{"compound": "Zn2CaN2", "space_group": "P-3m1, trigonal", "expt.": "band gap = 1.9 eV (crystalline Zn2CaN2, powder, 300 K, optical absorption)", "method": "DD-r2SCANH with spin-orbit coupling", "computed E_gap [eV]": 2.0}